{"compound": "LiAlSn2O6", "space_group": "R3", "system": "-1.2% biaxial strain in the (0001) plane", "method": "rigid-ion Morse (force field)", "cell volume per atom [Å^3/atom]": 10.4}
{"compound": "Sr2RuTaO6", "space_group": "P4/mmm, tetragonal", "method": "r2SCAN", "cell volume per atom [Å^3/atom]": 12.8}
{"compound": "SnSi4CGe4", "space_group": "Cm", "system": "+1.6% biaxial strain in the (001) plane", "method": "PET-MAD-S 1.6 (machine-learned potential)", "cell volume per atom [Å^3/atom]": 20.2}
{"compound": "rhombohedral LaFeO3", "space_group": "R-3c, rhombohedral", "experiment": "LaFeO3 (Pnma): volume 12.11 Å³/atom (diffraction)", "method": "PBE", "cell volume per atom [Å^3/atom]": 11.8}
{"compound": "In4PN3", "space_group": "P-43m", "method": "r2SCAN", "cell volume per atom [Å^3/atom]": 17.9}
{"compound": "In3GaP2As2", "space_group": "Amm2, orthorhombic", "system": "at 2 GPa", "method": "PBEsol", "cell volume per atom [Å^3/atom]": 24.6}
{"compound": "WMoSe2Te2", "space_group": "Imm2, orthorhombic", "method": "PET-OMat-S+D3(BJ) (machine-learned potential)", "cell volume per atom [Å^3/atom]": 22.3}
{"compound": "Si2CGe", "space_group": "R3m, rhombohedral", "system": "-3% uniaxial strain along [0001]", "method": "PET-OMat-S (machine-learned potential)", "cell volume per atom [Å^3/atom]": 15.3}
{"compound": "Li5PS4Cl2", "space_group": "Amm2", "system": "-0.5% biaxial strain in the (001) plane", "method": "PBEsol", "cell volume per atom [Å^3/atom]": 17.9}
{"compound": "Cd6S5Se", "space_group": "P3m1, trigonal", "method": "MACE-MPA-0 (machine-learned potential)", "cell volume per atom [Å^3/atom]": 26.9}
{"compound": "AgCu2Al", "space_group": "R3m, rhombohedral", "system": "at 4.5 GPa", "method": "EAM (force field)", "cell volume per atom [Å^3/atom]": 14.0}
{"compound": "Mn2Rh2SbAs3", "space_group": "Pm, monoclinic", "method": "PBE", "cell volume per atom [Å^3/atom]": 15.9}
{"compound": "ZrWC2", "space_group": "R-3m, rhombohedral", "method": "r2SCAN", "cell volume per atom [Å^3/atom]": 11.5}
{"compound": "CdZnTe2", "space_group": "R3m, rhombohedral", "system": "-0.75% biaxial strain in the (0001) plane", "method": "PBEsol", "cell volume per atom [Å^3/atom]": 31.3}
{"compound": "diamond cubic Si", "space_group": "Fd-3m, cubic", "experiment": "volume 20.02 Å³/atom (diffraction)", "method": "rVV10", "cell volume per atom [Å^3/atom]": 20.6}
{"compound": "NaBiOTe", "space_group": "P4/nmm, tetragonal", "method": "PBE+D4", "cell volume per atom [Å^3/atom]": 22.8}
{"compound": "SnGe3O8", "space_group": "P2, monoclinic", "method": "optB88-vdW", "cell volume per atom [Å^3/atom]": 10.3}
{"compound": "WSnO4", "space_group": "Pnna", "system": "+2.4% biaxial strain in the (010) plane", "experiment": "unstrained WSnO4 (Pnna): volume 13.65 Å³/atom (diffraction)", "method": "CHGNet 0.3.0 (machine-learned potential)", "cell volume per atom [Å^3/atom]": 14.9}
{"compound": "TaCo3", "space_group": "R-3m, rhombohedral", "system": "+4.5% uniaxial strain along [0001]", "experiment": "unstrained TaCo3 (R-3m): volume 12.21 Å³/atom (diffraction)", "method": "MACE-MPA-0 (machine-learned potential)", "cell volume per atom [Å^3/atom]": 12.5}
{"compound": "CuAlW2O8", "space_group": "C2/c, monoclinic", "method": "PBEsol", "cell volume per atom [Å^3/atom]": 10.4}
{"compound": "BAs", "space_group": "P-6m2, hexagonal", "experiment": "BAs (F-43m): volume 13.63 Å³/atom (diffraction)", "method": "LDA", "cell volume per atom [Å^3/atom]": 17.6}
{"compound": "Mo3CrN4", "space_group": "P-6m2, hexagonal", "system": "P3m1 order with 6% unlike pairs", "method": "PET-OMat-S (machine-learned potential)", "cell volume per atom [Å^3/atom]": 9.7}
{"compound": "cubic PbTiO3", "space_group": "Pm-3m", "system": "started as Pmmm", "experiment": "PbTiO3 (P4mm): volume 12.63 Å³/atom (diffraction)", "method": "r2SCAN", "cell volume per atom [Å^3/atom]": 12.2}
{"compound": "SnHfS2Se2", "space_group": "P2/m", "method": "rev-vdW-DF2", "cell volume per atom [Å^3/atom]": 24.6}
{"compound": "Ag2S", "space_group": "Fm-3m, cubic", "experiment": "Ag2S (P21/c): volume 18.90 Å³/atom (diffraction)", "method": "MACE-MPA-0 (machine-learned potential)", "cell volume per atom [Å^3/atom]": 20.3}
{"compound": "hexagonal BaTiO3", "space_group": "P63/mmc", "system": "-1% uniaxial strain along [1-100]", "experiment": "unstrained BaTiO3 (P63/mmc): volume 13.21 Å³/atom (296 K, diffraction)", "method": "rigid-ion Morse (force field)", "cell volume per atom [Å^3/atom]": 13.2}
{"compound": "MnPdGe", "space_group": "P-62m, hexagonal", "system": "no spin", "experiment": "MnPdGe (P-62m): volume 15.17 Å³/atom (diffraction)", "method": "PBE", "cell volume per atom [Å^3/atom]": 14.3}
{"compound": "Sb2Te3", "space_group": "Pnma, orthorhombic", "experiment": "Sb2Te3 (R-3m): volume 31.97 Å³/atom (302 K, diffraction)", "method": "PBE+D3(BJ)", "cell volume per atom [Å^3/atom]": 31.6}
{"compound": "Cd2SnGeO6", "space_group": "R3, rhombohedral", "method": "PBEsol", "cell volume per atom [Å^3/atom]": 11.3}
{"compound": "LuNaSSe", "space_group": "I41md, tetragonal", "system": "+1.5% uniaxial strain along [110]", "method": "r2SCAN+D3(BJ)-ATM", "cell volume per atom [Å^3/atom]": 22.3}
{"compound": "W2SSe3", "space_group": "C2/m", "system": "+3% biaxial strain in the (100) plane", "method": "r2SCAN+D3(BJ)", "cell volume per atom [Å^3/atom]": 20.9}
{"compound": "Ti3MoN2", "space_group": "Imm2", "system": "-0.75% uniaxial strain along [010]", "method": "LDA", "cell volume per atom [Å^3/atom]": 11.9}